First-principles data

DFT-PBE predicts that ε-Ti₂N has a near-Fermi-level density of states (DOS, window half-width ≈ 0.2 eV) of 0.496 states/eV per atom.
DFT-PBE predicts that orthorhombic InAl₂N₃ in Immm (remark: doubtful) has a directionally averaged hole effective mass (harmonic mean) of 0.706 m₀.
HSE06@PBE gives Cd2Ta2O7 in Fd-3m (+1% uniaxial strain along [110]) a computed bandgap energy of 3.61 eV. Experimentally, unstrained Cd2Ta2O7 (Fd-3m) has a band gap of 3.35 eV.
PET-OMat-S (machine-learned potential) predicts that CuAu-ordered InGaP2 in P-4m2 has a C44 of 49.17 GPa.
DFT-PBE gives wurtzite InN (ε_biax = -2% in the (101̄0) plane) a cell parameter along the c axis of 5.675 Å, a crystallographic density D_x of 6.802 g/cm^3, a mean nearest-neighbour distance of 2.169 Å, a minimum first-shell distance around In of 2.169 Å, a maximum first-shell In–neighbour separation r_max of 2.174 Å and an ε_zz (z normal to the (101̄0) plane) of 1.744 %. Experiment gives unstrained InN (hexagonal, P63mc) a = 3.54, c = 5.704 Å. Experiment gives unstrained InN (wurtzite, P63mc) a density of 6.88 g/cm³ (300 K).
DFT (LDA) predicts that tetragonal ordered HgS₀.₈Te₀.₂ in I4̄m2 (remark: doubtful: it includes the strain energy of another functional's geometry) has a ΔE_f of -0.19 eV/atom.
DFT (r2SCAN) predicts that trigonal ScLuAl₂O₆ in P3̄m1 has a volume per atom of 10.7 Å³/atom.
PET-MAD-S 1.6 (machine-learned potential) gives AlB2-type YB₂ (ε_biax = +1% in the (0001) plane) a volume per atom of 12.4 Å³/atom. In experiments on unstrained YB2 (P6/mmm), the volume is 11.98 Å³/atom (diffraction).